{"formula": "VPtS4", "sg": "P2/m", "xc": "PBE", "net magnetic moment μ [μB/atom]": 0.18}
{"formula": "Zn4Te3Se", "sg": "P-43m", "xc": "PET-OMat-S+D3(BJ) (machine-learned potential)", "G_VRH [GPa]": 21.19, "Young's modulus (Voigt–Reuss–Hill average) [GPa]": 55.77, "elastic stiffness coefficient c11 [GPa]": 67.19, "elastic stiffness coefficient c12 [GPa]": 42.12, "elastic stiffness coefficient c44 [GPa]": 30.13, "Poisson's ratio (Voigt–Reuss–Hill average)": 0.316}
{"formula": "3R-tungsten disulphide", "case": "+1% uniaxial strain along [0001]", "xc": "MACE-MPA-0+D3(BJ) (machine-learned potential)", "energy difference ΔE with respect to the unstrained lattice [meV per atom]": 0.241, "uniaxial tensile stress (negative in compression) [GPa]": 0.415}
{"formula": "TiNbSi4", "sg": "F222", "xc": "PBE", "formation energy from the elements [eV per atom]": -0.56}
{"formula": "Ba2OCl2", "sg": "Cmmm", "xc": "HSE06@PBE", "theoretical energy gap [eV]": 4.57}
{"formula": "TaTi3Si4", "sg": "Pmmm", "xc": "PBEsol", "remark": "doubtful: it includes the strain energy of another functional's geometry", "formation energy from the elements [eV per atom]": -0.54}
{"formula": "Ag2GaVTe4", "sg": "I-4", "case": "+3% uniaxial strain along [001]", "xc": "LDA", "volume [A^3/atom]": 28.8}
{"formula": "Ga5Al3As8", "sg": "P3m1", "case": "P3m1 order with 25% unlike pairs", "xc": "PBE", "formation energy from the elements [eV per atom]": -0.39}
{"formula": "SrCaCu2O4", "sg": "I4/mmm", "case": "-0.5% biaxial strain in the (001) plane", "xc": "CHGNet 0.3.0 (machine-learned potential)", "energy difference ΔE with respect to the unstrained lattice [meV per atom]": 0.615, "average in-plane stress (σxx + σyy)/2 (tensile > 0) [GPa]": -1.552}
{"formula": "Nb2W2Se7Te", "sg": "Cm", "case": "+1.5% biaxial strain in the (100) plane", "xc": "LDA", "energy difference ΔE with respect to the unstrained lattice [meV per atom]": 5.806, "average in-plane stress (σxx + σyy)/2 (tensile > 0) [GPa]": 2.967}
{"formula": "zincblende SnGe", "xc": "AM05", "remark": "doubtful", "N(E) within ~0.2 eV of EF [states/eV per atom]": 0.058}
{"formula": "GeSi5N8", "sg": "I-4", "case": "+0.8% biaxial strain in the (001) plane", "xc": "HSE06@PBE", "theoretical direct band gap [eV]": 5.151}
{"formula": "Ga2B2AsPSb2", "sg": "Pm", "xc": "PBE", "⟨d⟩ from the B site to its 4 NNs [Å]": 2.251}
{"formula": "Pb2ZrSnO6", "sg": "P4mm", "xc": "MACE-MPA-0 (machine-learned potential)", "formation energy from the elements [eV per atom]": -2.06}
{"formula": "SiGe5N8", "sg": "Pm", "case": "+3% biaxial strain in the (001) plane, other dimensions held", "xc": "LAK", "harmonic average of the effective mass of holes over crystal directions [m_0]": 1.460}
{"formula": "In5N2P3", "sg": "Imm2", "case": "-0.75% uniaxial strain along [100]", "xc": "vdW-DF-cx", "volume [A^3/atom]": 21.5}
{"formula": "InBN2", "sg": "R3", "xc": "PBEsol", "remark": "doubtful", "N(E) within ~0.4 eV of EF [states/eV per atom]": 0.068}
{"formula": "TiReGe", "sg": "P-62m", "case": "+2% uniaxial strain along [11-20]", "xc": "r2SCAN", "unit cell dimension a [Å]": 6.901, "cell length c [Å]": 3.256, "D_calc [g/cm^3]": 11.23, "average distance from each atom to its closest neighbor [Å]": 2.555, "min. Re–1NN distance [Å]": 2.463, "maximum distance from Re to its first-shell neighbors [Å]": 2.596}
{"formula": "B1 tantalum monocarbide", "xc": "PET-OMAD-S (machine-learned potential)", "volume [A^3/atom]": 10.9, "experiment": "volume = 11.04 Å³/atom (diffraction)"}
{"formula": "GaAlNP", "sg": "Cm", "case": "-1% biaxial strain in the (010) plane", "xc": "PBEsol", "theoretical direct band gap [eV]": 0.314}
{"formula": "Nb3MoO6", "sg": "R3", "xc": "CHGNet 0.3.0 (machine-learned potential)", "lowest Γ-point phonon frequency excluding acoustic modes (imaginary reported as negative) [cm⁻¹]": -75.33}
{"formula": "rocksalt yttrium monoarsenide", "case": "at 4.5 GPa", "xc": "PET-OMAD-S (machine-learned potential)", "remark": "without LO-TO splitting", "highest-frequency Γ mode without LO–TO splitting [cm⁻¹]": 201}
{"formula": "H2TaNbSe6", "sg": "R3", "xc": "PBE+D3(BJ)", "N(E) within ~0.2 eV of EF [states/eV per atom]": 0.302}
{"formula": "SnGeSi10", "sg": "Cm", "case": "-2% biaxial strain in the (100) plane", "xc": "AM05", "volume [A^3/atom]": 20.7}